First-principles data

| Compound | Space group | System | Method | Remark | Result | measured |
|---|---|---|---|---|---|---|
| cinnabar-type mercury(II) telluride | - | - | DFT (LDA) | - | calculated largest gap near EF 0.715 eV; calculated occupied-unoccupied gap 0.715 eV | HgTe (phase not stated): band gap = 0.0 eV (zero-gap material) |
| Ruddlesden–Popper Sr3Ti2O7 | - | Ti-site Zr, 1 in 8 | r²SCAN+D3(BJ)-ATM | - | calculated largest gap near EF 2.373 eV; calculated occupied-unoccupied gap 2.373 eV | undoped Sr3Ti2O7 (layered perovskite, I4/mmm): band gap = 3.2 eV |
| cubic trihafnium tetranitride | #220 | Hf-site Mn, 1 in 12 | DFT (r2SCAN) | doubtful: the moment doesn't fit the electron count, so bands are partly filled on this k-mesh | calculated largest gap near EF 0.279 eV; calculated occupied-unoccupied gap 0.000 eV | undoped Hf3N4 (cubic Th3P4 type, I-43d): band gap = 1.8 eV (nearly direct; spectroscopy combined with theory, soft X-ray spectroscopy) |
| monoclinic AlAsSe3 | #12 | neutral Se vacancy (next to 2 Al and 1 As), 30-atom cell | HSE06+D3(BJ) | - | calculated largest gap near EF 1.255 eV; calculated occupied-unoccupied gap 0.480 eV | - |
| CaCdC2O6 | R-3 | Ag substituting for Ca, 1 in 4 | hybrid DFT (HSE06) | - | calculated largest gap near EF 3.854 eV; calculated occupied-unoccupied gap 1.121 eV; total spin magnetic moment of the cell 1 μ_B; maximum site-projected spin moment 0.536 μ_B | - |
| monoclinic WMo3S7Te | #6 | - | DFT (LDA) | - | calculated largest gap near EF 0.576 eV; calculated occupied-unoccupied gap 0.576 eV | - |
| LiBeN | P21/c | Ge substituting for N, 1 in 16 | r²SCAN+D3(BJ) | doubtful | calculated largest gap near EF 1.278 eV | - |
| rhombohedral MgY2GeO6 | #148 | neutral Mg vacancy, 40-atom cell | DSH | - | calculated largest gap near EF 5.394 eV; calculated occupied-unoccupied gap 1.629 eV; total spin magnetic moment of the cell 2 μ_B; maximum site-projected spin moment 0.694 μ_B | - |
| hexagonal SnZnS2 | #186 | S-site O (4-fold site), 25% O | MGGAC | - | calculated largest gap near EF 1.044 eV; calculated occupied-unoccupied gap 1.044 eV | - |
| SnZnSSe | - | Br substituting for Se in a sheet, 25% Br | hybrid DFT (HSE06) | doubtful: the run may have ended in a false, metastable or unconverged electronic or spin state | calculated largest gap near EF 0.890 eV; calculated occupied-unoccupied gap 0.000 eV; total spin magnetic moment of the cell 0.500 μ_B; maximum site-projected spin moment 0.072 μ_B | - |
| wurtz-kesterite Li2ZnSnS4 | - | Li-site Pb (site 1 of 2), 1 in 8 | HISS | - | calculated largest gap near EF 1.719 eV; calculated occupied-unoccupied gap 0.951 eV; total spin magnetic moment of the cell 1 μ_B; maximum site-projected spin moment 0.189 μ_B | undoped Li2ZnSnS4 (Pc): band gap = 2.87 eV (powder, diffuse reflectance) |
| LiNbO3-type ZnTiO3 | R3c | Be substituting for Zn, 1 in 8 | DFT (PBEsol) | - | calculated largest gap near EF 2.831 eV; calculated occupied-unoccupied gap 2.831 eV | undoped ZnTiO3 (R-3): band gap = 3.1 eV |